Simulation summary

ordered GeSe₀.₅S₀.₅ (No. 11) / optB86b-vdW / ΔEf: -0.3 eV per atom
TaInPtO₆ (No. 102) / DD-r²SCANH with spin-orbit coupling / calculated band gap: 3.2 eV
BiMg₂RbSe (No. 65) / a learned potential, harmonic, on a structure that the potential relaxed and DFT didn't / frequency of the softest zone-centre optic mode with a machine-learning interatomic potential (negative when imaginary): 19 cm^-1 / highest Γ-point phonon frequency without LO-TO splitting (machine-learning potential): 326 cm^-1 / phonon ω_min over cell-doubling q (ML potential, < 0 if imaginary): -20 cm^-1 / imaginary soft-mode frequency from an ML potential (most negative value, 0 if none): -20 cm^-1 / maximum phonon frequency (machine-learning potential): 326 cm^-1
BiNiO3 (Pnma) / r²SCAN / maximum atomic magnetic moment μ_max: 1.60 μ_B / saturation magnetization: 0.00 T / energetic preference for ferromagnetism over the lowest-lying alternative ordering: -28 meV per magnetic atom [observed: BiNiO3 (P-1): ordered moment = 1.76 μB (for Ni, 5 K, neutron powder diffraction)]